We ran DFT-PBEsol on MoNb5N6 (P-6m2) and found that its volume is 10.3 Å³ per atom.
We ran DFT (r2SCAN) on Na2AuH5 (I4mm) and found that its volume is 12.4 Å³ per atom.
When rock-salt HgS (Fm-3m) is calculated with DFT (LDA), the volume is 19.8 Å³ per atom. As measured, HgS (F-43m) has a volume of 25.05 Å³/atom (diffraction).
We ran DFT (r2SCAN) on BaCaAs2 (P-6m2) (+2% uniaxial strain parallel to [1-100]) and found that its volume is 31.8 Å³ per atom.
We ran DFT (r2SCAN) on Er2AsO2 (I4/mmm) and found that its volume is 17.8 Å³ per atom.
When Zr3MoSi2Ge2 (Pmm2) is calculated with hybrid DFT (HSE06), the volume is 17.7 Å³ per atom.
We ran DFT-PBEsol on Cr2InB2 (Cmmm) and found that its volume is 10.6 Å³ per atom.
When VCrB2 (Amm2) (external pressure of 5 GPa) is calculated with PET-MAD-S 1.6 (machine-learned potential), the volume is 8.4 Å³ per atom.
When WPd2 (Immm) (+3% biaxial strain in the (001) plane) is calculated with optB88-vdW, the volume is 15.9 Å³ per atom.
When Mg3ZnO4 (Pm-3m) (+1% biaxial strain parallel to (001)) is calculated with rigid-ion Morse (force field), the volume is 9.5 Å³ per atom.
We ran DFT (r2SCAN) on Sc2SnSe4 (C2/m) and found that its volume is 26.6 Å³ per atom.
When LaMnSi2 (Cmcm) is calculated with SOGGA, the volume is 17.8 Å³ per atom. Experiment gives it a volume of 18.86 Å³/atom (293 K, diffraction).
We ran DFT (r2SCAN) on Ba2AuAs (R3m) and found that its volume is 38.2 Å³ per atom.
We ran vdW-DF-C09 on SrZn2P2 (P-3m1) and found that its volume is 20.2 Å³ per atom.
When KAgF2 (P63/mmc) (-1.5% biaxial strain in the (11-20) plane) is calculated with r²SCAN+D3(BJ), the volume is 16.0 Å³ per atom.
We ran MACE-MPA-0 (machine-learned potential) on InAlPAs (P3m1) and found that its volume is 24.9 Å³ per atom.
When Ga4AlN4As (I-4m2) is calculated with HSE12, the volume is 12.9 Å³ per atom.
When Sc2AsSe (P4/mmm) is calculated with rev-vdW-DF2, the volume is 20.0 Å³ per atom.
When Hf2Si (I4/mcm) is calculated with r²SCAN+SOC, the volume is 18.5 Å³ per atom.
When 3R-MoSe2 (-3% uniaxial strain parallel to [11-20]) is calculated with CHGNet 0.3.0+D3(BJ) (machine-learned potential), the volume is 19.6 Å³ per atom.
We ran BEEF-vdW on ZnZr3O (Pm-3m) and found that its volume is 17.6 Å³ per atom.
We ran DFT-PBEsol on Mg4P6As12S (I-43m) and found that its volume is 25.6 Å³ per atom.
When CsRhF6 (R-3) is calculated with DFT-PBEsol, the volume is 17.7 Å³ per atom.
We ran PET-MAD-S 1.6 (machine-learned potential) on BaZnGa2Al (I-4m2) (+2% uniaxial strain parallel to [001]) and found that its volume is 22.4 Å³ per atom.